[LDA] (100) NbTiO4 surface in Cmmm, No. 65, 13.4 Å film: work function Φ = 5.20 eV
[PBEsol] (110) Rb2BrI surface in P4/mmm, No. 123, 10.6 Å film: mean nearest-neighbour distance = 3.466 angstrom, slab thickness between the outermost nuclei = 7.356 angstrom, shortest nearest-neighbor distance = 3.361 angstrom
[LDA] stishovite (SiO2) in P42/mnm, (001) surface, 5.4 Å film: VBM depth below vacuum = 8.24 eV [observed: SiO2 (amorphous): ionisation energy 9.4 eV]
[r2SCAN+D3(BJ)] MoSeTe in Pm, Sb substituting for Te (site 3 of 4), 25% Sb (remark: doubtful: two programs disagree under rev-vdW-DF2): lattice parameter a = 6.119 angstrom, lattice constant b = 3.327 angstrom, lattice parameter c = 13.59 angstrom, per-atom volume change ΔV/V_0 = -1.130 %
[r2SCAN+D4] Al2GaPAs2 in Cm, No. 8, neutral phosphorus on the gallium site, 36-atom cell, from the pure elements (remark: doubtful: it includes the strain energy of another functional's geometry): formation enthalpy = 2.89 eV
[PBE] Ge in P43212, B substituting for Ge (site 1 of 2), 1 in 24: lattice parameter a = 5.938 angstrom, lattice parameter c = 7.041 angstrom, mean distance between the dopant and its 4 nearest neighbours = 2.160 angstrom, per-atom volume change ΔV/V_0 = -3.551 %
[LDA] ScSnGeSbSe3S2 in P3m1 (remark: doubtful: it includes the strain energy of another functional's geometry): formation energy = -0.65 eV/atom
[r2SCAN] GaAg3 in Pm-3m, No. 221 (remark: doubtful): electronic DOS in a window of about ±0.4 eV centered on the Fermi energy = 0.345 states/eV per atom
[PBEsol] NiCoFe in I4mm, No. 107: electronic DOS in a window of about ±0.2 eV centered on the Fermi energy = 1.140 states/eV per atom, average Fermi velocity = 2.621 10⁵ m/s, spin polarization near the Fermi level = -65.26 %, maximum atom-resolved spin moment = 2.472 Bohr magnetons
[PBEsol] (110) Si surface, 3.8 Å film, hydrogen-capped: VBM depth below vacuum = 5.08 eV
[PBE] rhombohedral K2Sn2O3 in R-3m (remark: doubtful): average high-frequency dielectric constant = 4.939, directionally averaged long-wavelength refractive index = 2.222
[rSCAN] TiZrSi2 in Pmn2_1, No. 31, under -3% of biaxial strain in the (001) plane (on the ordered crystal's own axes): electronic DOS in a window of about ±0.4 eV centered on the Fermi energy = 0.328 states/eV per atom
[LDA] (001) HfOS surface in P2_13, No. 198, 11.3 Å film: computed direct gap E_g,dir = 2.085 eV
[PBE0] zinc-blende SiGe in F-43m: computed E_gap = 1.83 eV [observed: Si0.5Ge0.5 (alloy, amorphous): optical gap 1.43 eV (film, hydrogenated a-Si,Ge:H, about 50 at.% Ge, magnetron sputtered, Tauc plot)]
[MACE-MPA-0+D3(BJ) (machine-learned potential)] CdSnO3 in C2/m: arithmetic mean of the Voigt and Reuss shear moduli = 19.60 GPa, Young's modulus (Voigt–Reuss–Hill average) = 55.25 GPa, Poisson's ratio from the Hill-averaged bulk and shear moduli = 0.409, polycrystalline longitudinal sound velocity = 4.336 km s⁻¹, transverse elastic wave velocity in the polycrystal = 1.699 km s⁻¹, θ_D from elastic constants = 239.9 K [observed: CdSnO3 (perovskite structure, Pnma): longitudinal speed of sound 6.33 km/s (polycrystal), transverse speed of sound 3.38 km/s (polycrystal)]
[GFN1-xTB (tight binding)] AlGa3As3Sb in Pmm2, No. 25: bulk elastic modulus = 59 GPa
[PBE] rock-salt InP in Fm-3m, (001) surface, 11.1 Å film: work function Φ = 4.62 eV [observed: InP (zincblende, F-43m): work function 4.65 eV]
[r2SCAN] MgCd in Amm2: electronic DOS in a window of about ±0.4 eV centered on the Fermi energy = 0.252 states/eV per atom
[GLLB-SC] β-Ge3N4 in P63/m, (0001) surface, 7.7 Å film: computed direct gap E_g,dir = 2.197 eV
[PBE] ZnMg3O4 in Pm-3m, No. 221, nitrogen at the oxygen position (next to 4 Mg and 2 Zn), 12.5% N (remark: doubtful: the moment doesn't fit the electron count, so bands are partly filled on this k-mesh): cell spin magnetic moment = 0.687 Bohr magnetons, maximum atom-resolved spin moment = 0.267 Bohr magnetons
[HSE06@PBE] Zn3SSeTe in P3m1: computed widest gap in the density of states around E_F = 1.277 eV, computed E_gap (HOMO-LUMO) = 1.277 eV
[MACE-MPA-0 (machine-learned potential)] Al2Sc5N7 in C2/m, No. 12, neutral aluminum on the scandium site (site 3 of 3), 42-atom cell, from the pure elements: formation enthalpy = 1.87 eV
[PBEsol] Ta2Ga3 in P4/m, (100) surface, 15.8 Å film: electronic DOS in a window of about ±0.2 eV centered on the Fermi energy = 0.473 states/eV per atom
[PET-OMAD-S (machine-learned potential)] Pd4TeSe7 in R3: transverse elastic wave velocity in the polycrystal = 1.635 km s⁻¹, θ_D from elastic constants = 203.0 K
[PBE] (100) WHfO4 surface in P-1, No. 2, 10.0 Å film: VBM depth below vacuum = 3.51 eV
[MACE-MPA-0 (machine-learned potential)] wittichenite (BiCu3S3): formation energy = -0.22 eV/atom [observed: formation enthalpy -209.9 kJ/mol (powder, 298 K, EMF with solid electrolyte)]
[r2SCAN] HfTi2CN2 in P3m1, No. 156, phosphorus at the nitrogen position (next to 3 Hf and 3 Ti), 12.5% P: lattice parameter a = 3.155 angstrom, lattice parameter c = 7.647 angstrom, mean distance between the dopant and its 6 nearest neighbours = 2.388 angstrom, per-atom volume change ΔV/V_0 = 4.822 %
[rev-vdW-DF2] W3S4Se2 in Cm, No. 8, two-dimensional (2D) nanosheet, 2 layers (remark: doubtful): conduction band minimum below the vacuum level = 3.66 eV
[PBE] (100) BeLiP surface in P4/nmm, No. 129, 3.6 Å film: mean nearest-neighbour distance = 2.208 angstrom, slab thickness between the outermost nuclei = 1.653 angstrom, shortest nearest-neighbor distance = 2.108 angstrom
[vdW-DF-cx] (110) Ni2PdCo2 surface in I4mm, No. 107, 5.3 Å film (remark: doubtful: it includes the strain energy of another functional's geometry): E_surf = 2.71 J m-2
[optB88-vdW] TiZrN2 in P4/mmm, No. 123, neutral titanium vacancy, 32-atom cell: electronic DOS in a window of about ±0.4 eV centered on the Fermi energy = 0.421 states/eV per atom
[PBEsol] (11-20) CaBaF4 surface in R-3m, No. 166, 4.1 Å film: VBM depth below vacuum = 6.87 eV